Calculated properties

Crystal & Space group & Case & Functional & Remark & Result & measured \\
\hline
TiPt3Cu2 & Cmmm & - & DFT-PBEsol & - & DOS near E$_F$ (about ±0.2 eV) 0.385 states/eV per atom; Voigt–Reuss–Hill shear modulus 94.33 GPa; E$_{VRH}$ 249.0 GPa; Hill-averaged Poisson ratio 0.320; longitudinal acoustic velocity (polycrystalline average) 4.822 km/s; transverse sound velocity v$_t$ of the polycrystalline aggregate 2.482 km/s & - \\
Pd2Si & P-62m & -1% biaxial strain in the (10-10) plane & DFT-PBEsol & - & mean atomic volume 13.8 Å³ per atom & unstrained Pd2Si (P-62m): volume 13.94 Å³/atom (diffraction) \\
V4CrFe3 & P4/mmm & - & PET-OMat-S (machine-learned potential) & - & lowest zone-center optical phonon frequency (negative if imaginary) 87.30 cm-1 & - \\
Rb3Cl2Br & P-3m1 & - & DFT-PBEsol & - & density 3.075 g/cc; average nearest-neighbor distance 3.304 angstrom; lattice constant a 4.695 angstrom; lattice constant c 11.52 angstrom; mean distance between the rubidium site and the 6 closest atoms 3.322 angstrom & - \\
Fe$_2$PtGa$_3$ & No. 123 & - & SevenNet-0 (machine-learned potential) & - & formation enthalpy -0.30 eV/atom & - \\
ScPt$_5$Sn$_2$ & No. 139 & - & PET-OMAD-S (machine-learned potential) & - & elastic tensor component C$_{44}$ 35.72 GPa; Hill-averaged Poisson ratio 0.403; longitudinal acoustic velocity (polycrystalline average) 3.650 km/s; transverse sound velocity v$_t$ of the polycrystalline aggregate 1.469 km/s; θ$_D$ from the mean sound velocity 193.5 K & - \\
LiBa$_2$CuAs$_2$ & No. 187 & - & PET-OMAD-S (machine-learned potential) & - & Voigt–Reuss–Hill shear modulus 29.70 GPa; E$_{VRH}$ 73.12 GPa; elastic tensor component C$_{11}$ 90.94 GPa; elastic tensor component C$_{12}$ 25.30 GPa; elastic tensor component C$_{13}$ 27.72 GPa; elastic tensor component C$_{33}$ 67.46 GPa & - \\
Ti$_5$Te$_4$ & No. 87 & P = 1.5 GPa & DFT-PBEsol & - & DOS near E$_F$ (about ±0.2 eV) 0.717 states/eV per atom & - \\
MnPbTeO6 & P312 & - & revTPSS & not the ground state & max. atomic spin moment m$_s$ 2.728 μB & - \\
TaP & P63/mmc & - & DFT (LDA) & - & mean atomic volume 18.4 Å³ per atom & - \\
V$_8$N & No. 136 & - & optB86b-vdW & - & DOS near E$_F$ (about ±0.4 eV) 1.044 states/eV per atom & - \\
HfTiVSe$_6$ & No. 8 & -3% [010] uniaxial strain & rev-vdW-DF2 & - & mean atomic volume 21.7 Å³ per atom & - \\
YSeCl & Pmmn & - & HSE06+D3 & - & threshold energy for strong absorption (10 per micrometer) 4.003 eV; 589 nm reflectivity 14.10 %; index of refraction at 589 nm 2.203; Im(ñ) at 589 nm 0.000; index of refraction at 193 nm 2.193; Im(ñ) at 193 nm 0.965 & - \\
C8H6As2O2Te4 & P-1 & at 1.5 GPa & HSE06+D3(BJ) & - & calculated band gap 0.00 eV & - \\
famatinite-type Cu$_3$AsSe$_4$ & - & biaxially strained by +1% in the (110) plane & DFT-PBEsol & - & DOS near E$_F$ (about ±0.2 eV) 0.351 states/eV per atom; total energy per atom referenced to zero strain 1.102 meV atom⁻¹; average in-plane normal stress (+ tensile, − compressive) 1.048 GPa & - \\
Ti$_8$SiC$_3$ & No. 166 & - & PET-OMat-S (machine-learned potential) & - & elastic tensor component C$_{44}$ 20.40 GPa; Hill-averaged Poisson ratio 0.308; longitudinal acoustic velocity (polycrystalline average) 5.957 km/s; transverse sound velocity v$_t$ of the polycrystalline aggregate 3.139 km/s; θ$_D$ from the mean sound velocity 425.3 K & - \\
CaLiGe & No. 194 & - & BEEF-vdW & - & calculated band gap 0.00 eV & - \\
Ta2CoAl3 & P63/mmc & - & HSEsol & - & calculated band gap 0.00 eV & - \\
Hf$_4$ZrN$_4$ & No. 87 & biaxially strained by -1% in the (001) plane & DFT-HSE06 & - & calculated band gap 0.00 eV & - \\
YRu$_2$Cd$_3$ & No. 191 & P = 5 GPa & SevenNet-0 (machine-learned potential) & - & mean atomic volume 19.7 Å³ per atom & - \\
Ir3AgCu2 & P3m1 & +1% biaxial strain in the (10-10) plane, other dimensions held & r2SCAN-L & - & DOS near E$_F$ (about ±0.2 eV) 0.855 states/eV per atom & - \\
Fe$_3$AlInSi$_3$ & No. 2 & biaxially strained by +2% in the (001) plane & MACE-MPA-0 (machine-learned potential) & - & total energy per atom referenced to zero strain 8.584 meV atom⁻¹; average in-plane normal stress (+ tensile, − compressive) 5.109 GPa & - \\
ordered Sr$_{0.5}$Ca$_{0.5}$Co$_2$O$_2$ & No. 97 & - & DFT-PBEsol & - & net spin moment 0.41 μB/atom & - \\
beta-BeO & - & -2% [100] uniaxial strain & DFT-r2SCAN & - & mean atomic volume 7.1 Å³ per atom & unstrained BeO (P42/mnm): volume 6.97 Å³/atom (diffraction) \\
ordered GeSe$_{0.25}$S$_{0.75}$ & No. 6 & ordering with Pm symmetry, 50% of pairs unlike & PET-OMat-S (machine-learned potential) & doubtful: it includes the strain energy of another functional's geometry & ΔE relative to the Cm configuration -0.678 meV atom⁻¹ & - \\
BaScSnF & No. 129 & - & SevenNet-0 (machine-learned potential) & doubtful: it relaxed to a cell whose proportions differ from the given one's by over 8% & formation enthalpy -1.79 eV/atom & - \\
MgGa$_2$O$_4$ & No. 160 & - & PET-OMat-S (machine-learned potential) & - & mean atomic volume 10.7 Å³ per atom & - \\
Fe$_2$Rh$_5$Pt & No. 139 & biaxially strained by -1.5% in the (001) plane & PET-OMat-S (machine-learned potential) & - & total energy per atom referenced to zero strain -1.303 meV atom⁻¹; average in-plane normal stress (+ tensile, − compressive) -1.103 GPa & - \\
KYIn$_2$Cl$_6$ & No. 146 & ordering with R3 symmetry, 100% of pairs unlike & DFT-r2SCAN & - & mean atomic volume 32.5 Å³ per atom & - \\
Mg$_2$AgAlTe$_4$ & No. 121 & - & MACE-MPA-0 (machine-learned potential) & - & formation enthalpy -0.64 eV/atom & - \\
CoAg & No. 166 & biaxially strained by +0.8% in the (0001) plane & DFT-HSE06 & - & calculated band gap 0.00 eV & - \\
Mg3HgS3Se & Amm2 & on the lattice of Cd3HgS3Se & DFT-r2SCAN & - & electron band mass 0.20 m_e & - \\